We ran PET-OMAD-S (machine-learned potential) on monoclinic TaMo$_{3}$SSe$_{7}$ (Pm) (remark: doubtful: it includes the strain energy of another functional's geometry) and found that its ΔE$_{f}$ is -0.8 eV/atom.
We ran HSE06 on Zr3Ir2RhAl3 (P-62m) and found that its calculated band gap E$_{g}$ is 0.0 eV.
When tetragonal Mg$_{3}$NbIr$_{4}$ (I4/mmm) is calculated with r²SCAN, the density of electronic states g(E) within roughly 0.4 eV on either side of the Fermi level is 0.246 states/eV per atom and the energy relative to the P4/mmm ordering is 24.20 meV atom⁻¹.
When Sr2RhZn (Amm2) is calculated with TM (remark: doubtful: it includes the strain energy of another functional's geometry), the energy relative to the R3m phase is 56.62 meV atom⁻¹.
When AuTlCl4 (C2/m) (on the lattice of AuTlBr4) is calculated with HSE06 (remark: doubtful), the hole eff. mass (directional harmonic avg.) is 2.002 mₑ.
When trigonal PbCdS$_{2}$ (P3m1) is calculated with PBEsol, the average electron effective mass is 0.39 mₑ.
When monoclinic Hg$_{3}$STe$_{2}$ (C2) (C2 ordering, 48% unlike pairs) is calculated with r²SCAN, the calculated band gap E$_{g}$ is 1.1 eV.
When zinc-blende GaN (F$\bar{4}$3m) is calculated with vdW-DF3-opt2, the atomic volume is 12 Å³/atom. Experiment gives GaN (P63mc) a volume of 11.52 Å³/atom (diffraction).
We ran GW (G₀W₀@HSE06) on Ba3SnO5 (P-43m) and found that its calculated band gap E$_{g}$ is 3.2 eV.
When triclinic C$_{14}$H$_{4}$S$_{12}$ (P$\bar{1}$) (biaxially strained by -3% in the (001) plane, cell otherwise fixed) is calculated with mTASK, the hole eff. mass (directional harmonic avg.) is 2.074 mₑ.
When ilmenite NiTiO$_{3}$ (R$\bar{3}$) (uniaxial strain ε = +1% along [0001]) is calculated with r²SCAN, the atomic volume is 10 Å³/atom. Measurements on unstrained NiTiO3 (R-3) find a volume of 10.11 Å³/atom (diffraction).
When trigonal MoPd$_{3}$Si$_{5}$ (P3m1) is calculated with r²SCAN, the K$_{0}$ is 143 GPa.
We ran PBEsol on Zr4PtIn2Ga (I4/mmm) and found that its density of electronic states g(E) within roughly 0.4 eV on either side of the Fermi level is 0.696 states/eV per atom.
When tetragonal Pt$_{8}$Ag (I4/mmm) is calculated with SevenNet-l3i5 (machine-learned potential), the lowest Γ-point phonon frequency excluding acoustic modes (imaginary reported as negative) is 77.78 1/cm.
We ran PBEsol on TaIr3Mg2 (P4/mmm) (at 5 GPa) and found that its atomic volume is 15 Å³/atom.
When rhombohedral K$_{5}$CuSb$_{2}$ (R$\bar{3}$m) is calculated with PBEsol (remark: doubtful), the hole eff. mass (directional harmonic avg.) is 1.044 mₑ.
When a 2D form of Sn$_{2}$SSe (in-plane strain: +0.75%, biaxial) is calculated with PBEsol (remark: doubtful), the average electron effective mass is 0.14 mₑ.
We ran AM05 on Na3PO4 (I-42m) (remark: doubtful) and found that its hole eff. mass (directional harmonic avg.) is 6.628 mₑ.
We ran HSE06 on orthorhombic BeCu$_{2}$GeSe$_{4}$ (Ama2) and found that its calculated band gap E$_{g}$ is 0.0 eV.
We ran LDA on monoclinic Cr$_{2}$Mn (C2/m) and found that its calculated band gap E$_{g}$ is 0.0 eV.
We ran SCAN on rhombohedral K$_{2}$O (R$\bar{3}$m) (remark: doubtful: it includes the strain energy of another functional's geometry) and found that its ΔE$_{f}$ is -1.1 eV/atom. In the lab, K2O (cubic, Fm-3m) shows a formation enthalpy of -363 kJ/mol.
We ran HSE06+BSE on Sr2GeO4 (Ama2) and found that its BSE refractive index at 589 nm is 1.901.
When monoclinic TaNb$_{3}$As$_{2}$P$_{2}$ (Cm) is calculated with PET-OMat-S+D3(BJ) (machine-learned potential), the ΔE$_{f}$ is -0.9 eV/atom.
We ran LDA on tetragonal VAu$_{5}$Ag$_{2}$ (I4/mmm) and found that its density of electronic states g(E) within roughly 0.2 eV on either side of the Fermi level is 0.711 states/eV per atom, its spin polarisation near the Fermi level is 51.68 %, its highest spin moment of any atom is 2.048 μB and its orbital moment of the most magnetic element is 0.094 μB.
We ran HSE06+D3 on ZrTiSe2H2Br2 (R3m) (-2.25% biaxial strain in the (0001) plane, other dimensions held) and found that its calculated direct band gap is 2.231 eV, its strain energy is 12.55 meV atom⁻¹ and its average in-plane stress (σ$_{xx}$ + σ$_{yy}$)/2 (tensile > 0) is -5.042 GPa.
When monoclinic Ag$_{4}$Au$_{5}$Mn (P2/m) is calculated with r²SCAN (remark: not the ground state), the mean bond length between the Mn site and its 12 nearest neighbours is 2.859 Å.
We ran r²SCAN on HfZrPt2AlBi (I-4) (-2% uniaxial strain along [001]) and found that its hole eff. mass (directional harmonic avg.) is 0.602 mₑ, its strain energy is 4.061 meV atom⁻¹ and its σ$_{uniaxial}$ (tensile > 0) is -3.083 GPa.
When tetragonal Sr$_{2}$TiPtO$_{6}$ (I4/m) is calculated with PBEsol, the ΔE$_{f}$ is -2.5 eV/atom.
When tetragonal Pt$_{5}$CuP (P4/mmm) (uniaxial strain ε = +1.2% along [100]) is calculated with BEEF-vdW, the density of electronic states g(E) within roughly 0.2 eV on either side of the Fermi level is 0.818 states/eV per atom, the strain energy is 0.783 meV atom⁻¹ and the σ$_{uniaxial}$ (tensile > 0) is 1.376 GPa.
When cubic CoNi$_{3}$Se$_{4}$ (P$\bar{4}$3m) (ε$_{biax}$ = -0.5% in the (110) plane) is calculated with PBEsol+SOC, the magnetic moment per atom is 0.2 Bohr magnetons per atom.
We ran PBEsol on tetragonal Co$_{3}$Pt$_{2}$Pd$_{2}$Ni (P$\bar{4}$m2) and found that its atomic volume is 13 Å³/atom.
When AuSbO2 (R-3m) (-3% biaxial strain in the (0001) plane) is calculated with MACE-MPA-0 (machine-learned potential), the strain energy is 9.514 meV atom⁻¹ and the average in-plane stress (σ$_{xx}$ + σ$_{yy}$)/2 (tensile > 0) is -3.027 GPa.